DFT results

We ran r²SCAN on sodium hydrogen selenide (#40) and found that its lattice constant a is 7.549 Å, its lattice constant b is 6.464 Å and its lattice constant c is 6.181 Å.
We ran GGA-PBEsol on IrCo$_6$Pt (#47) and found that its lattice constant a is 2.588 Å, its lattice constant b is 5.197 Å and its lattice constant c is 6.901 Å.
We ran r²SCAN on Ba$_2$CuO$_4$ (#69) and found that its lattice constant a is 5.668 Å, its lattice constant b is 5.673 Å, its lattice constant c is 12.93 Å, its density is 6.425 g/cm³, its mean distance to the nearest neighbour is 2.166 Å and its mean distance from Cu to its 6 nearest neighbours is 1.973 Å.
When B$_{\mathrm{As}}$ in Sb$_2$AsS$_2$ (#12) (site fraction 1/6) is calculated with r²SCAN+D3(BJ), the lattice constant a is 10.81 Å, the lattice constant b is 3.930 Å, the lattice constant c is 12.58 Å, the mean distance from the doped site to its 3 nearest neighbours is 2.196 Å and the change in volume per atom is -0.693 %.
When Al2 Pd5 U1 (Fmmm) is calculated with GGA-PBEsol, the lattice constant a is 5.836 Å, the lattice constant b is 5.837 Å and the lattice constant c is 14.67 Å.
When Co$_{\mathrm{Mg}}$ (6-fold site) in magnesium orthosilicate (#36) (12.5% Co-doped) is calculated with HSE, the lattice constant a is 2.758 Å, the lattice constant b is 9.405 Å, the lattice constant c is 9.363 Å, the mean distance from the doped site to its 6 nearest neighbours is 2.080 Å and the change in volume per atom is 0.368 %.
When S substituting for O in Ba3SiO (Pnma) (1 in 8) is calculated with r²SCAN, the lattice constant a is 7.776 Å, the lattice constant b is 10.86 Å, the lattice constant c is 7.584 Å, the mean distance from the doped site to its 6 nearest neighbours is 3.011 Å and the change in volume per atom is 3.578 %.
When GaAl$_2$As$_3$ (#8) is calculated with r²SCAN, the lattice constant a is 6.944 Å, the lattice constant b is 12.05 Å, the lattice constant c is 4.013 Å, the density is 4.224 g/cm³, the mean distance to the nearest neighbour is 2.455 Å and the mean distance from Ga to its 4 nearest neighbours is 2.459 Å.
We ran r²SCAN+D3(BJ) on hafnium tritelluride (#11) and found that its lattice constant a is 5.880 Å, its lattice constant b is 3.912 Å and its lattice constant c is 10.18 Å. As measured, it has a = 5.88, b = 3.9, c = 10.063 Å (monoclinic ZrSe3-type, 295 K, powder XRD, on the paper's own axes).
We ran HSE on ferrous pyrophosphate (#14) and found that its lattice constant a is 4.544 Å, its lattice constant b is 9.900 Å, its lattice constant c is 5.578 Å, its density is 3.819 g/cm³, its mean distance to the nearest neighbour is 1.609 Å and its β of the conventional cell is 98.16 °.
We ran r²SCAN on Pb$_{\mathrm{Sn}}$ in Pd$_2$CuSn (#123) (12.5% Pb-doped) and found that its lattice constant a is 4.036 Å, its lattice constant c is 3.801 Å, its mean distance from the doped site to its 12 nearest neighbours is 2.837 Å and its change in volume per atom is 0.785 %.
When ordered Mg$_{0.5}$Zn$_{0.5}$O (#129) is calculated with HSE, the lattice constant a is 2.999 Å, the lattice constant c is 8.477 Å, the density is 5.300 g/cm³, the mean distance to the nearest neighbour is 2.104 Å and the shortest distance between two atoms is 2.098 Å.
We ran r²SCAN on Pd$_{\mathrm{Ag}}$ (next to 8 Ag and 4 Ga) in Ag$_6$GaSn (#123) (site fraction 1/24) and found that its lattice constant a is 4.154 Å, its lattice constant c is 8.245 Å, its mean distance from the doped site to its 12 nearest neighbours is 2.841 Å and its change in volume per atom is -0.579 %.
When Ga5AlP2As4 (Pmm2) is calculated with r²SCAN, the lattice constant a is 3.957 Å, the lattice constant b is 3.957 Å and the lattice constant c is 16.80 Å.
When S$_{\mathrm{O}}$ in europium(II) molybdate (#15) (site fraction 1/16) is calculated with GGA-PBEsol, the lattice constant a is 7.513 Å, the lattice constant b is 11.73 Å, the lattice constant c is 5.357 Å, the mean distance from the doped site to its nearest neighbour is 2.230 Å and the change in volume per atom is 4.437 %.
We ran r²SCAN on La$_{\mathrm{Ba}}$ in barium azide (#11) (site fraction 1/4) and found that its lattice constant a is 5.339 Å, its lattice constant b is 4.254 Å, its lattice constant c is 9.701 Å, its mean distance from the doped site to its 9 nearest neighbours is 2.720 Å and its change in volume per atom is -4.502 %.
When SrScAgTe$_3$ (#63) is calculated with r²SCAN, the lattice constant a is 4.349 Å, the lattice constant b is 14.55 Å, the lattice constant c is 11.18 Å, the density is 5.851 g/cm³, the mean distance to the nearest neighbour is 2.894 Å and the mean distance from Te to its 3 nearest neighbours is 2.900 Å.
We ran r²SCAN on Sr substituting for La in MgLa2 (I4/mmm) (1 in 18) and found that its lattice constant a is 4.037 Å, its lattice constant c is 12.46 Å, its mean distance from the doped site to its 14 nearest neighbours is 3.814 Å and its change in volume per atom is 1.522 %.
When MgScAu$_4$Al$_2$ (#166) is calculated with r²SCAN, the lattice constant a is 4.558 Å and the lattice constant c is 22.85 Å.
We ran r²SCAN on Cd$_{\mathrm{Zn}}$ (next to 4 Hf, 4 Y and 3 Zn) in Y$_2$Hf$_3$Zn$_2$ (#160) (site fraction 1/8) and found that its lattice constant a is 4.977 Å, its lattice constant c is 22.15 Å, its mean distance from the doped site to its 11 nearest neighbours is 3.138 Å and its change in volume per atom is 1.151 %.
We ran r²SCAN on Al$_{15}$GeC$_8$O$_8$ (#166) and found that its lattice constant a is 6.147 Å and its lattice constant c is 29.43 Å.
When Se substituting for Te in Nb3Te (Pm-3n) (25% Se) is calculated with r²SCAN, the lattice constant a is 5.238 Å, the mean distance from the doped site to its 12 nearest neighbours is 2.902 Å and the change in volume per atom is -1.858 %.
We ran r²SCAN on Y$_{\mathrm{La}}$ in La$_2$Au$_3$GaAl$_4$ (#21) (site fraction 1/6) and found that its lattice constant a is 6.203 Å, its lattice constant b is 6.231 Å, its lattice constant c is 10.57 Å, its mean distance from the doped site to its 16 nearest neighbours is 3.374 Å and its change in volume per atom is -1.091 %.
When Mo$_{\mathrm{Ta}}$ in ZrTaIr$_2$Si$_2$ (#11) (site fraction 1/4) is calculated with r²SCAN, the lattice constant a is 6.463 Å, the lattice constant b is 3.872 Å, the lattice constant c is 7.309 Å, the mean distance from the doped site to its 15 nearest neighbours is 2.960 Å and the change in volume per atom is -0.494 %.
We ran r²SCAN on Bi$_{\mathrm{Ta}}$ in L12 TaRh$_3$ (site fraction 1/8) and found that its lattice constant a is 3.881 Å, its mean distance from the doped site to its 12 nearest neighbours is 2.810 Å and its change in volume per atom is 1.326 %.
When Zr$_{\mathrm{Bi}}$ in CsRb$_2$BiF$_6$ (#146) (site fraction 1/4) is calculated with GGA-PBEsol, the lattice constant a is 6.899 Å, the lattice constant c is 16.73 Å, the mean distance from the doped site to its 6 nearest neighbours is 2.019 Å and the change in volume per atom is -1.696 %.
We ran HSE on Tl3Cu3Ta2S8 (P1) and found that its lattice constant a is 5.609 Å, its lattice constant b is 7.652 Å and its lattice constant c is 10.57 Å.
When Ga$_2$AlAs$_3$ (#119) ((001) biaxial strain, ε$_∥$ = -1.2%) is calculated with GGA-PBEsol, the lattice constant a is 3.963 Å and the lattice constant c is 17.30 Å.
We ran r²SCAN on Li$_3$LaAt$_6$ (#5) and found that its lattice constant a is 7.801 Å, its lattice constant b is 13.61 Å and its lattice constant c is 7.793 Å.
We ran r²SCAN on Sc3Ag4Ge2 (P31m) and found that its lattice constant a is 6.991 Å and its lattice constant c is 3.987 Å.
We ran GGA-PBEsol on a (110) film of MnCoPtGa (with a thickness of about 8 Å) and found that its lattice constant a is 4.189 Å, its lattice constant b is 5.924 Å, its mean distance to the nearest neighbour is 2.499 Å and its height between the outermost atoms is 6.559 Å.
When W substituting for Ti in TiPd2Au4 (C2/m) (1 in 4) is calculated with r²SCAN, the lattice constant a is 9.178 Å, the lattice constant b is 3.922 Å, the lattice constant c is 6.407 Å, the mean distance from the doped site to its 12 nearest neighbours is 2.811 Å and the change in volume per atom is -0.112 %.